Q: What does HSEsol give for Ti2PtPdGa2 [P-6m2, No. 187] (at a pressure of 12 GPa) (remark: without LO-TO splitting)?
A: The highest optical phonon frequency at Γ is 343 cm-1.

Task: estimate the EAM (force field) result for TiCu3 [Pmmn, No. 59] (-1.5% [100] uniaxial strain, lateral dimensions fixed) (remark: without LO-TO splitting).
Answer: highest optical phonon frequency at Γ 300 cm-1

Q: What does B3LYP give for ilmenite NiTiO3 (-1.5% [0001] uniaxial strain, lateral dimensions fixed) (remark: not the ground state; without LO-TO splitting)?
A: The highest optical phonon frequency at Γ is 715 cm-1.
Measurements on unstrained NiTiO3 (R-3) find a highest zone-centre phonon of 705 cm⁻¹ (powder, Raman spectroscopy).

Q: What does DFT (r2SCAN) give for Pb2FeO2F2 [I4/mmm] (remark: without LO-TO splitting)?
A: The highest optical phonon frequency at Γ is 441 cm-1.

Q: What does DFT-PBEsol give for Si4C3Ge [I-42m, No. 121] (uniaxial [110] strain of +1%) (remark: without LO-TO splitting)?
A: The highest optical phonon frequency at Γ is 731 cm-1.

Q: What does MACE-MPA-0 (machine-learned potential) give for RhNiCd2 [P4/mmm, No. 123] (remark: doubtful: it relaxed to a cell whose proportions differ from the given one's by over 8%; without LO-TO splitting)?
A: The highest optical phonon frequency at Γ is 187 cm-1.

Task: estimate the PET-OMAD-S (machine-learned potential) result for LaAuGa2 [R-3m] (remark: without LO-TO splitting).
Answer: highest optical phonon frequency at Γ 177 cm-1

Q: What does DFT-PBEsol give for TiVWN3 [P-6, No. 174] (remark: without LO-TO splitting)?
A: The highest optical phonon frequency at Γ is 630 cm-1.

Task: estimate the DFT-PBEsol result for ordered Cd0.25Zn0.75Te [Pm, No. 6] (remark: without LO-TO splitting).
Answer: highest optical phonon frequency at Γ 186 cm-1

Q: What does DFT (LDA) give for BiAsSe [C2/m] (at 2 GPa) (remark: without LO-TO splitting)?
A: The highest optical phonon frequency at Γ is 207 cm-1.

Task: estimate the hybrid DFT (HSE06) result for BeCdSi2As4 [I-4, No. 82] (uniaxial [001] strain of -0.75%) (remark: without LO-TO splitting).
Answer: highest optical phonon frequency at Γ 481 cm-1

Q: What does DFT (r2SCAN) give for Y2Ag2Te [P-6m2] (remark: without LO-TO splitting)?
A: The highest optical phonon frequency at Γ is 212 cm-1.

Q: What does DFT (r2SCAN) give for BaAgCl6 [R-3m, No. 166] (remark: without LO-TO splitting)?
A: The highest optical phonon frequency at Γ is 258 cm-1.

Task: estimate the HSE06+D3(BJ) result for MgAcSiBr [R-3m, No. 166] (fixed MgAcGeBr cell) (remark: without LO-TO splitting).
Answer: highest optical phonon frequency at Γ 341 cm-1

Q: What does DFT (r2SCAN) give for L12 FePt3 (biaxially strained by -0.8% in the (001) plane) (remark: not the ground state; without LO-TO splitting)?
A: The highest optical phonon frequency at Γ is 192 cm-1.

Task: estimate the SevenNet-0 (machine-learned potential) result for KCo2P2 [I4/mmm, No. 139] (remark: without LO-TO splitting).
Answer: highest optical phonon frequency at Γ 353 cm-1

Task: estimate the SevenNet-l3i5 (machine-learned potential) result for MoPdNi2Ge2 [P4mm] (remark: without LO-TO splitting).
Answer: highest optical phonon frequency at Γ 278 cm-1

Task: estimate the DFT-PBEsol result for kotulskite (PdTe) (biaxially strained by +1.2% in the (10-10) plane) (remark: without LO-TO splitting).
Answer: highest optical phonon frequency at Γ 174 cm-1

Q: What does hybrid DFT (HSE06) give for HfZrN [Cmmm] (remark: without LO-TO splitting)?
A: The highest optical phonon frequency at Γ is 570 cm-1.

Task: estimate the hybrid DFT (HSE06) result for Fe2NiSn [F-43m] (remark: without LO-TO splitting).
Answer: highest optical phonon frequency at Γ 230 cm-1

Q: What does DFT (r2SCAN) give for ordered Sn0.6Si0.3Ge0.1 [R3m, No. 160] (uniaxial [11-20] strain of +1%) (remark: without LO-TO splitting)?
A: The highest optical phonon frequency at Γ is 361 cm-1.

Q: What does PET-OMAD-S (machine-learned potential) give for CaRuSi2 [P4/mmm] (remark: without LO-TO splitting)?
A: The highest optical phonon frequency at Γ is 369 cm-1.

Q: What does DFT (LDA) give for Al2SnS [I-42d] (remark: without LO-TO splitting)?
A: The highest optical phonon frequency at Γ is 353 cm-1.

Q: What does PET-MAD-S 1.6+D3(BJ) (machine-learned potential) give for SiH3Br [Pmn2_1, No. 31] (remark: without LO-TO splitting)?
A: The highest optical phonon frequency at Γ is 2296 cm-1.